Task: estimate the rev-vdW-DF2 result for monoclinic F₈PdSn(3 1 -1) (space group C2/m, monoclinic).
Answer: surface formation energy 0.23 J m⁻²

Task: estimate the r2SCAN+rVV10 result for monoclinic Ba₃I₂S₄ (space group C2/c, monoclinic).
Answer: enthalpy of formation -1.85 eV/atom

Q: What does r2SCAN give for CuAlO₂–CuGaO₂ alloy (50% CuGaO₂) doped with Mg to 10^20.5 cm⁻³, grown at 700 °C, anion share 0.6, copper share 1 and a hydrogen partial pressure of 10^−2 bar, with a post-growth anneal at 600 °C (remark: hydrogen from H2 or its compound with the anion, whichever gives it the lower chemical potential; in holes, at the solubility limit)?
A: The log10 of the doping limit in cm⁻³ is 20.98.

Task: estimate the r2SCAN result for Zr3Al (space group Pm-3m).
Answer: V/N 21.0 Å³ per atom
As measured, it has a volume of 21.18 Å³/atom (diffraction).

Task: estimate the r2SCAN result for tetragonal BrClN₂Th₂ (space group P4mm, tetragonal).
Answer: V/N 20.6 Å³ per atom

Task: estimate the r2SCAN+rVV10 result for Nb2CS2 (space group P3m1).
Answer: magnetic moment 0.00 μ_B/atom

Task: estimate the r2SCAN result for CsPt2Sn2 (space group P-3m1).
Answer: density 8.39 g/cm³, E_compound − E_competing phases 198 meV/atom, cohesive energy of the solid 4.06 eV/atom and Fermi-level density of states 0.52 per eV per atom

Task: estimate the r2SCAN result for the (0001) surface of Y2SiI (space group P-3m1).
Answer: surface formation energy 0.44 J m⁻²